Simulation summary

crystal  symmetry  case  method  remark  result  observed
CdRuNi2C  P4/mmm  -  r²SCAN  -  unit-cell edge length a 3.888 angstrom; c lattice constant 3.970 angstrom; crystallographic density D_x 9.487 g/cc; average nearest-neighbor distance ⟨d_NN⟩ 2.113 angstrom; shortest Cd–neighbor distance in the first coordination shell 2.749 angstrom; distance from cadmium to the furthest atom in its first coordination sphere 2.778 angstrom  -
SrV2MoO8  C2/m  -0.75% biaxial strain in the (010) plane  r²SCAN  -  unit-cell edge length a 9.533 angstrom; unit-cell parameter b 5.583 angstrom; c lattice constant 6.708 angstrom; crystallographic density D_x 3.846 g/cc; average nearest-neighbor distance ⟨d_NN⟩ 1.805 angstrom; shortest Mo–neighbor distance in the first coordination shell 1.964 angstrom  -
Mg2Sc2O5  P6_3/mmc  -  r²SCAN  -  unit-cell edge length a 3.358 angstrom; c lattice constant 22.56 angstrom; crystallographic density D_x 3.293 g/cc; average nearest-neighbor distance ⟨d_NN⟩ 1.995 angstrom  -
Au6In5  C2/m  -3% uniaxial strain along [100]  r²SCAN  -  unit-cell edge length a 27.93 angstrom; unit-cell parameter b 4.542 angstrom; c lattice constant 3.668 angstrom; crystallographic density D_x 12.56 g/cc; average nearest-neighbor distance ⟨d_NN⟩ 2.736 angstrom; shortest Au–neighbor distance in the first coordination shell 2.729 angstrom  -
FeZn2  I4/mmm  spins parallel  PBEsol  -  unit-cell edge length a 2.573 angstrom; c lattice constant 11.47 angstrom; crystallographic density D_x 8.160 g/cc; average nearest-neighbor distance ⟨d_NN⟩ 2.573 angstrom  -
Ca3SiO  Pnma  -  HSE06  -  unit-cell edge length a 6.654 angstrom; unit-cell parameter b 9.419 angstrom; c lattice constant 6.674 angstrom; crystallographic density D_x 2.609 g/cc; average nearest-neighbor distance ⟨d_NN⟩ 2.513 angstrom; shortest Si–neighbor distance in the first coordination shell 3.103 angstrom  a = 6.666, b = 9.426, c = 6.676 Å (diffraction, on the paper's own axes)
Ti2Au2C  R-3m  -  r²SCAN  -  unit-cell edge length a 3.076 angstrom; c lattice constant 26.89 angstrom; crystallographic density D_x 11.34 g/cc; average nearest-neighbor distance ⟨d_NN⟩ 2.386 angstrom  -
Fe5PtCoNi3  P4mm  -  PBEsol  -  unit-cell edge length a 2.557 angstrom; c lattice constant 17.41 angstrom; crystallographic density D_x 10.34 g/cc; average nearest-neighbor distance ⟨d_NN⟩ 2.479 angstrom; shortest Fe–neighbor distance in the first coordination shell 2.444 angstrom; distance from iron to the furthest atom in its first coordination sphere 2.658 angstrom  -
In7Pb5  Pmm2  +2.25% biaxial strain in the (001) plane  r²SCAN  -  unit-cell edge length a 3.416 angstrom; unit-cell parameter b 10.71 angstrom; c lattice constant 9.467 angstrom; crystallographic density D_x 8.818 g/cc; average nearest-neighbor distance ⟨d_NN⟩ 3.366 angstrom; shortest In–neighbor distance in the first coordination shell 3.307 angstrom  -
SrPtSbAs  Pm  -  PBEsol  -  unit-cell edge length a 4.566 angstrom; unit-cell parameter b 4.798 angstrom; c lattice constant 9.058 angstrom; crystallographic density D_x 8.290 g/cc; average nearest-neighbor distance ⟨d_NN⟩ 2.751 angstrom  -
ordered Mg0.2Cd0.8S0.4Se0.6  R3m  -  r²SCAN  -  unit-cell edge length a 4.233 angstrom; c lattice constant 52.03 angstrom; crystallographic density D_x 4.782 g/cc; average nearest-neighbor distance ⟨d_NN⟩ 2.573 angstrom  -
Rb2KAs  P6_3/mmc  -  HSE06  -  unit-cell edge length a 5.906 angstrom; c lattice constant 10.89 angstrom; crystallographic density D_x 2.875 g/cc; average nearest-neighbor distance ⟨d_NN⟩ 3.515 angstrom; shortest Rb–neighbor distance in the first coordination shell 3.619 angstrom; distance from rubidium to the furthest atom in its first coordination sphere 3.869 angstrom  -
TiC  P6_3/mmc  at 8 GPa  r²SCAN  -  unit-cell edge length a 3.008 angstrom; c lattice constant 5.321 angstrom; crystallographic density D_x 4.769 g/cc; average nearest-neighbor distance ⟨d_NN⟩ 2.188 angstrom; shortest C–neighbor distance in the first coordination shell 2.188 angstrom; distance from carbon to the furthest atom in its first coordination sphere 2.188 angstrom  TiC (Fm-3m) at ambient pressure: density 4.95 g/cm³ (theoretical density); TiC (hexagonal martensite, P63/mmc) at ambient pressure: a = 3.06 Å (deformation-induced martensite)
Nb7Ge  I4/mmm  +3% uniaxial strain along [110]  r²SCAN  -  unit-cell edge length a 4.691 angstrom; c lattice constant 12.94 angstrom; crystallographic density D_x 8.440 g/cc; average nearest-neighbor distance ⟨d_NN⟩ 2.843 angstrom; shortest Ge–neighbor distance in the first coordination shell 2.858 angstrom; distance from germanium to the furthest atom in its first coordination sphere 2.858 angstrom  -
C10H10Cl4N2Pt  C2/m  at 6 GPa  r2SCAN+D3(BJ)  -  unit-cell edge length a 9.274 angstrom; unit-cell parameter b 11.20 angstrom; c lattice constant 6.561 angstrom; crystallographic density D_x 3.175 g/cc; average nearest-neighbor distance ⟨d_NN⟩ 1.314 angstrom; shortest H–neighbor distance in the first coordination shell 1.028 angstrom  C10H10Cl4N2Pt (C2/m): b = 11.695 Å (single crystal, 173 K, single-crystal X-ray diffraction, on the paper's own axes)
TiSnS2Se2  Cm  -1.6% uniaxial strain along [010]  r2SCAN+D3(BJ)  -  unit-cell edge length a 13.69 angstrom; unit-cell parameter b 3.528 angstrom; c lattice constant 6.443 angstrom; crystallographic density D_x 4.707 g/cc; average nearest-neighbor distance ⟨d_NN⟩ 2.505 angstrom; shortest Sn–neighbor distance in the first coordination shell 2.556 angstrom  -
MgLa2GeO6  R-3  -2% biaxial strain in the (0001) plane  HSE06  -  unit-cell edge length a 5.404 angstrom; c lattice constant 13.46 angstrom; crystallographic density D_x 6.892 g/cc; average nearest-neighbor distance ⟨d_NN⟩ 1.995 angstrom; shortest La–neighbor distance in the first coordination shell 2.406 angstrom; distance from lanthanum to the furthest atom in its first coordination sphere 2.406 angstrom  -
Ga2S3  Cm  +0.8% uniaxial strain along [001]  r²SCAN  doubtful  unit-cell edge length a 16.04 angstrom  -
Co2GaGe  Fm-3m  +2.25% uniaxial strain along [111]  PBEsol  -  unit-cell edge length a 5.729 angstrom; crystallographic density D_x 9.196 g/cc; average nearest-neighbor distance ⟨d_NN⟩ 2.463 angstrom; shortest Co–neighbor distance in the first coordination shell 2.462 angstrom; distance from cobalt to the furthest atom in its first coordination sphere 2.538 angstrom; ⟨ε_⊥⟩ -0.794 %  -
ordered Cs0.5Rb0.5NaCdO2  C2  -1.2% biaxial strain in the (001) plane  r²SCAN  -  unit-cell edge length a 7.178 angstrom; unit-cell parameter b 10.17 angstrom; c lattice constant 6.158 angstrom; crystallographic density D_x 4.998 g/cc; average nearest-neighbor distance ⟨d_NN⟩ 2.391 angstrom; shortest Cd–neighbor distance in the first coordination shell 2.198 angstrom  -
BaSbO3  C2/m  -  PBEsol  -  unit-cell edge length a 10.33 angstrom; unit-cell parameter b 5.959 angstrom; c lattice constant 6.001 angstrom; crystallographic density D_x 6.771 g/cc; average nearest-neighbor distance ⟨d_NN⟩ 2.184 angstrom; β angle of the conventional unit cell 125.4 deg  -
Ca2MgNi4Al3  P-4m2  +0.8% uniaxial strain along [001]  r²SCAN  -  unit-cell edge length a 4.213 angstrom; c lattice constant 9.713 angstrom; crystallographic density D_x 4.046 g/cc; average nearest-neighbor distance ⟨d_NN⟩ 2.555 angstrom; shortest Ni–neighbor distance in the first coordination shell 2.376 angstrom; distance from nickel to the furthest atom in its first coordination sphere 2.505 angstrom  -
ErTi2Ga4  I4/mmm  +0.5% biaxial strain in the (001) plane  PBEsol  -  unit-cell edge length a 6.730 angstrom; crystallographic density D_x 7.470 g/cc; average nearest-neighbor distance ⟨d_NN⟩ 2.689 angstrom  unstrained ErTi2Ga4 (YbMo2Al4 type, I4/mmm): density 7.32 g/cm³ (X-ray density, powder diffraction); unstrained ErTi2Ga4 (I4/mmm): a = 6.706, c = 5.47 Å (diffraction)
SrSiOSe2  P212121  -  HSE06  -  unit-cell edge length a 4.690 angstrom; unit-cell parameter b 8.302 angstrom; c lattice constant 12.41 angstrom; crystallographic density D_x 3.982 g/cc; average nearest-neighbor distance ⟨d_NN⟩ 2.079 angstrom  -